{"compound": "rock-salt NaBr", "space_group": "Fm-3m", "system": "+3% uniaxial strain along [001]", "method": "PBEsol+D3(BJ)", "ε(0)": 6.2, "measured": "unstrained NaBr (Fm-3m): static permittivity = 6.4"}
{"compound": "rhombohedral GaP", "space_group": "R-3m, No. 166", "method": "GFN1-xTB (tight binding)", "cell volume per atom [Å³/atom]": 23.5, "measured": "GaP (F-43m): volume = 20.24 Å³/atom (diffraction)"}
{"compound": "orthorhombic NbCrO4", "space_group": "Cmmm, No. 65", "system": "spins ferromagnetic", "method": "r2SCAN", "maximum local spin moment [μB]": 2.415}
{"compound": "β-GaSe", "method": "HSEsol", "computed band-gap energy [eV]": 1.64, "measured": "band gap = 2.0 eV"}
{"compound": "orthorhombic Ni3B", "space_group": "Pnma, No. 62", "system": "at 12 GPa", "method": "PBEsol", "cell volume per atom [Å³/atom]": 8.7, "measured": "Ni3B (Pnma) at ambient pressure: volume = 9.48 Å³/atom (293 K, diffraction)"}
{"compound": "monoclinic RuOsAs4", "space_group": "P2/m, No. 10", "method": "PBE", "remark": "doubtful", "mean high-frequency relative permittivity": 22.07, "mean long-wavelength refractive index": 4.697}
{"compound": "HgZn3S3Te", "space_group": "Cm", "system": "+1.5% uniaxial strain along [001]", "method": "PBEsol", "computed band-gap energy [eV]": 0.00}
{"compound": "2H-AlN", "system": "+2.4% shear strain between [0001] and [1-100]", "method": "PBE", "frequency of the lowest Γ-point optical mode (negative values denote imaginary frequencies) [cm^-1]": 236.9, "mean high-frequency relative permittivity": 4.546, "measured": "unstrained AlN (P63mc): electronic permittivity = 4.6"}